Calculated properties

Compound & Space group & Theory & Volume per atom [A^3/atom] & measured \\
\hline
spinel Sn3N4 & Fd-3m & revPBE+D3 & 13.3 & - \\
marcasite iron ditelluride & No. 58 & vdW-DF3-opt2 & 21.0 & volume 21.44 Å³/atom (diffraction) \\
orthorhombic Sr2Bi2O5 (strontium bismuth oxide) & No. 62 & vdW-DF2 & 20.6 & - \\
isoferroplatinum (FePt3) & - & PET-OMATPES (a learned potential that was trained on r2SCAN), at its own relaxed structure and not DFT's & 14.7 & volume 14.42 Å³/atom (diffraction) \\